Simulation summary

[r²SCAN] tetragonal TiNbSr2O6 in #123: volume = 12.6 Å3/atom
[GGA-PBEsol] rhombohedral MgNa2C2O6 in #148: min. optical phonon freq. at Γ (imag. as negative) = 98.68 1/cm, mean high-frequency relative permittivity = 2.522, directionally averaged long-wavelength refractive index = 1.588, double refraction (n_e − n_o) = -0.165; vs measured: refractive index 1.45 (at 589 nm, along c)
[WC] rhombohedral Sn2NiCu4Ag in #160, at 4 GPa: density of states N(E) averaged over approximately E_F ± 0.2 eV = 0.303 states/eV per atom
[AM05] monoclinic Al5P4As in #8: volume = 21.2 Å3/atom
[GGA-PBE] triclinic SnGeSi2O8 in #1, +1.5% uniaxial strain along [001] (remark: doubtful): harmonic mean of the directional hole effective masses = 5.912 mₑ
[SevenNet-l3i5 (machine-learned potential)] tetragonal Co6FeMn in #123: elastic stiffness c44 = 144.2 GPa, Poisson's ratio (Hill) = 0.316, polycrystalline longitudinal sound velocity = 5.620 km/s, polycrystalline shear wave velocity = 2.915 km/s, elastic-constant Debye temperature T_D = 440.3 K
[GGA-PBE] rhombohedral CdPbTe2 in #166: volume = 32.2 Å3/atom
[B3PW91] 1T-SnSe2 in P-3m1, +1.5% uniaxial strain along [1-100]: computed bandgap energy = 1.23 eV; vs measured: unstrained SnSe2 (CdI2 type (C6), P-3m1): band gap 1.0 eV (indirect)
[PBE0@PBE] cubic HfSiO4 in #216, on the lattice of GeSiO4: computed bandgap energy = 7.35 eV; vs measured: unstrained HfSiO4 (amorphous): band gap 6.0 eV
[LDA] trigonal Zn2MgN2 in #164 (remark: doubtful: the gap is so narrow that the bands may be inverted): conduction-band effective mass = 0.05 mₑ
[PBE+U] HfTiV2O8 in Pm, +2.4% biaxial strain in the (010) plane: maximum local spin moment = 0.750 μB
[PET-MAD-S 1.6 (machine-learned potential)] monoclinic Cu3KS2 in #12: formation energy = -0.60 eV/atom
[LDA] Mn2BiBr in P3m1: maximum local spin moment = 3.707 μB
[GGA-PBEsol] hexagonal InTaS2 in #187, +1% uniaxial strain along [1-100]: unit-cell edge length a = 3.296 angstrom, lattice parameter c = 8.697 angstrom, calculated density = 7.348 g cm⁻³, mean nearest-neighbor separation = 2.537 angstrom, shortest In–X distance (X in the first shell) = 2.792 angstrom, distance from indium to the furthest atom in its first coordination sphere = 2.792 angstrom
[PET-MAD-S 1.6 (machine-learned potential)] ZnSnSSe, 2D form, -2% uniaxial strain in its plane, at right angles to a shortest lattice vector (remark: doubtful: it relaxed to a cell whose proportions differ from the given one's by over 8%): strain energy per atom = 0.256 meV per atom, uniaxial stress as force per unit width (positive for tension) = -0.090 N/m
[PBEsol0] BaPbTi2O6 in Pmm2: computed bandgap energy = 3.94 eV
[GGA-PBE] cubic AlAgK2Cl6 in #225, +0.8% biaxial strain in the (001) plane: volume = 26.3 Å3/atom
[MACE-MPA-0 (machine-learned potential)] orthorhombic GaInCdO4 in #74: formation energy = -1.68 eV/atom
[PBEsol0] trigonal InGaCu2O4 in #164: computed bandgap energy = 2.52 eV
[SevenNet-l3i5 (machine-learned potential)] monoclinic Sn2In3CuAg2 in #6 (remark: doubtful: it relaxed to a cell whose proportions differ from the given one's by over 8%): volume = 23.3 Å3/atom
[HSE] HfO2 in P42/nmc, at 8 GPa: computed direct gap E_g,dir = 6.366 eV; vs measured: HfO2 (monoclinic, P21/c) at ambient pressure: smallest direct gap 5.61 eV (powder, 300 K, diffuse reflectance)
[PET-OMat-S (machine-learned potential)] orthorhombic Al9NbTa2 in #69: min. optical phonon freq. at Γ (imag. as negative) = 89.63 1/cm
[HSE06@PBE] TlGaS2, sheet: computed bandgap energy = 2.14 eV
[GGA-PBEsol] monoclinic Ga5InN6 in #8, +2% uniaxial strain along [100]: distance from gallium to the furthest atom in its first coordination sphere = 2.001 angstrom, average transverse strain = -0.544 %
[GGA-PBE] epsilon-Ag3Sn in Pmmn, +2.4% biaxial strain in the (010) plane: density of states N(E) averaged over approximately E_F ± 0.2 eV = 0.289 states/eV per atom, strain energy per atom = 7.685 meV per atom, direction-averaged in-plane stress σ_ip (positive for tension) = 2.558 GPa
[GGA-PBEsol] hexagonal SnSiC2 in #186, +0.75% uniaxial strain along [11-20]: volume = 13.1 Å3/atom
[HSE06@PBE] monoclinic SnZnO2 in #6: computed bandgap energy = 0.90 eV
[GFN1-xTB (tight binding)] hexagonal WS3 in #191: volume = 27.6 Å3/atom
[EAM (force field)] Au3Cu in Pm-3m: polycrystalline longitudinal sound velocity = 3.466 km/s, polycrystalline shear wave velocity = 1.478 km/s, elastic-constant Debye temperature T_D = 198.6 K
[SCAN] rhombohedral W2Si3C5 in #160: density of states N(E) averaged over approximately E_F ± 0.2 eV = 0.274 states/eV per atom
[rVV10] HfSe2 in Pa-3 (remark: doubtful: it includes the strain energy of another functional's geometry): total energy relative to the octahedrally coordinated 1T polytype = 268.0 meV per atom
[SevenNet-0 (machine-learned potential)] Mo4MnFeB4 in P4/m: min. optical phonon freq. at Γ (imag. as negative) = 110.4 1/cm